Calculated properties

According to r²SCAN, Ti<sub>3</sub>Re<sub>4</sub>Ni<sub>2</sub> intermetallic in I4/mmm has an energy of formation of -0.40 eV/atom. According to r²SCAN, NbPO<sub>4</sub> in Cmcm has an energy of formation of -2.41 eV/atom. According to PBE+D3, Ga(BH<sub>4</sub>)Cl<sub>2</sub> in P2<sub>1</sub>/m has an energy of formation of -0.39 eV/atom. According to r²SCAN, Cs<sub>3</sub>Bi intermetallic in Fm-3m has an energy of formation of -0.49 eV/atom. According to r²SCAN, Ba<sub>2</sub>YAlO<sub>5</sub> (barium yttrium aluminum oxide) in P2<sub>1</sub>/m has an energy of formation of -3.35 eV/atom. According to r²SCAN, RbCu<sub>3</sub>PdO<sub>6</sub> (rubidium copper palladium oxide) in P-3m1 has an energy of formation of -0.80 eV/atom. At the r2SCAN+D4 level, WO3 in R3 shows an energy of formation of -2.33 eV/atom. In experiments on WO3 (P21/c), the formation enthalpy is -842.9 kJ/mol. According to r2SCAN+U+rVV10, Bi<sub>2</sub>MnGaO<sub>6</sub> (bismuth manganese gallium oxide) in P1 has an energy of formation of -1.72 eV/atom. According to GGA-PBE, LiMg<sub>2</sub>Ge (lithium magnesium germanide) in Fm-3m has an energy of formation of -0.14 eV/atom. At the r²SCAN level, ordered Cs<sub>0.75</sub>Na<sub>0.25</sub>Pb in Cmcm shows an energy of formation of -0.40 eV/atom. At the r²SCAN level, PdTlPb<sub>6</sub> intermetallic in Cm shows an energy of formation of -0.07 eV/atom. According to r²SCAN, BaAlGeBi in I4/mmm has an energy of formation of -0.57 eV/atom.